Computed values

At the DFT-LDA level, RuKO₃ (space group P2₁/m, No. 11) (remark: doubtful) shows a volume of 13.4 Å³/atom.

At the PET-OMat-S (machine-learned potential) level, FeWMn₆ (space group Amm2, No. 38) shows a shear modulus (Hill average) of 61.99 GPa, a Young's modulus (Hill average) of 163.5 GPa, a Poisson's ratio (Hill average) of 0.319, a longitudinal speed of sound in a polycrystal of 4.835 km/s, a transverse speed of sound in a polycrystal of 2.493 km/s and an elastic Debye temperature of 364.6 K.

According to DFT (PBEsol), tungstic oxide (space group P-42₁m, No. 113) ([110]–[001] shear strain: +4.5%) (remark: doubtful) has a hole mass (harmonic mean over directions) of 1.670 m_e.

At the DFT (PBEsol) level, barium monoselenide (space group P6₃/mmc, No. 194) shows a volume of 34.6 Å³/atom. When BaSe (Fm-3m) is measured, the volume is 35.94 Å³/atom (diffraction).

At the PET-OMat-S (machine-learned potential) level, AlNiRu₂ (space group P4/mmm, No. 123) shows an elastic constant C44 of 159.8 GPa, a Poisson's ratio (Hill average) of 0.308, a longitudinal speed of sound in a polycrystal of 6.177 km/s, a transverse speed of sound in a polycrystal of 3.254 km/s and an elastic Debye temperature of 462.0 K.

According to HSE06 hybrid DFT, zinc carbodiimide (space group P6₃/mmc, No. 194) has a calculated smallest direct gap of 3.182 eV.

At the DFT (PBEsol) level, HfVS₂Se₂ (space group P-3m1, No. 164) shows a net moment of 0.16 μB/atom.

According to vdW-DF3-opt2, dicalcium stannate (space group I4/mmm, No. 139) (at a pressure of 16 GPa) has an elastic constant C33 of 361.3 GPa, an elastic constant C44 of 65.54 GPa, a Poisson's ratio (Hill average) of 0.312, a longitudinal speed of sound in a polycrystal of 7.871 km/s, a transverse speed of sound in a polycrystal of 4.115 km/s and an elastic Debye temperature of 590.2 K.